tetragonal Be2 Ta3 (space group #127); DFT (r2SCAN); net magnetic moment: 0.0 μB/atom
triclinic Ba2 O6 V1 W1 (space group #1); r2SCAN+U (remark: the magnetic order is undecided); net magnetic moment: 0.0 μB/atom
tetragonal O4 Rh1 Ta1 (space group #109); DFT (r2SCAN); density: 8.58 g/cm³; cohesive energy: 6.31 eV/atom
TiSi (space group Cmmm); DFT (r2SCAN); volume: 14 Å³/atom
Ba2Lu2S5 (space group Amm2); hybrid DFT (HSE06); calculated band gap: 1.7 eV
MoSi2 (space group F222); DFT (PBE); net magnetic moment: 0.0 μB/atom
half-Heusler GdPtSb; DFT (r2SCAN); largest atomic moment: 7.04 μB; magnetisation: 0.00 T; lead of parallel spins over the best other order: -6 meV per magnetic atom
CaSiN2 (space group I-42d); r2SCAN+rVV10; density: 3.36 g/cm³; cohesive energy: 5.65 eV/atom
AuTe2Br (space group Cmcm); hybrid DFT (HSE06); calculated least direct gap: 0.76 eV
NiAs-type cobalt monoantimonide (space group #194); DFT (r2SCAN); volume: 17 Å³/atom; vs expt.: volume = 16.79 Å³/atom (diffraction)
alpha-lead(II) oxide; r2SCAN+rVV10; density: 9.34 g/cm³; energy above competing phases: -197 meV/atom; cohesive energy: 4.25 eV/atom; vs expt.: density = 9.14 g/cm³ (litharge), cohesive energy = 3.4214 eV per atom (red, 0 K)
tetragonal Cl5 Cs1 Tl4 (space group #123); hybrid DFT (HSE06); calculated band gap: 3.1 eV
tetragonal PbSO₄ (lead sulfate) (space group #88); r2SCAN+rVV10; density: 6.45 g/cm³; energy above competing phases: 32 meV/atom; cohesive energy: 4.54 eV/atom; vs expt.: PbSO4 (Pnma): density = 6.3 g/cm³, cohesive energy = 2390.4 kJ/mol (298 K)
rhombohedral Ag7 F15 Zr1 (space group #160); DFT (r2SCAN); formation energy: -1.9 eV/atom
cubic As1 Co8 Mn4 Sb3 (space group #221); DFT (r2SCAN); net magnetic moment: 1.5 μB/atom
orthorhombic Cr4 O9 Sr5 (space group #38); r2SCAN+U; density: 5.03 g/cm³
Ba2LaBiO6 (space group C2/m); r2SCANh; calculated least direct gap: 3.68 eV; density: 7.06 g/cm³; energy above competing phases: -66 meV/atom; vs expt.: band gap = 1.6 eV (optical absorption)
rhombohedral Er2 Ge1 Rh3 (space group #166), element: H; DFT (r2SCAN) (remark: 4f levels left out); mean binding energy of H in the voids: 0.19 eV per atom; swelling on filling with H: 7.1 %; H atoms taken up per formula unit: 2; energy above rivals once filled with H: 77 meV per atom; volume that each H atom adds: 3.7 Å³
tetragonal S₂Br₂ (disulfur dibromide) (space group #82); r2SCAN+D4; calculated band gap: 2.1 eV
orthorhombic ZnGeO₃ (zinc metagermanate) (space group #39); DFT (r2SCAN); volume: 15 Å³/atom
hexagonal Ba1 Ge1 Zn1 (space group #194); DFT (r2SCAN); formation energy: -0.6 eV/atom
cubic perovskite cesium germanium chloride; DD-r2SCANH with spin-orbit coupling; calculated band gap: 1.3 eV
rhombohedral B3 C3 Fe23 (space group #160); DFT (r2SCAN); largest atomic moment: 3.09 μB; magnetisation: 2.25 T; size of the spin polarisation at Fermi level: 40 %; lead of parallel spins over the best other order: 46 meV per magnetic atom
pyrite-type magnesium peroxide; hybrid DFT (HSE06); formation energy: -1.7 eV/atom; vs expt.: formation enthalpy = -148.9 kcal/mol (298 K)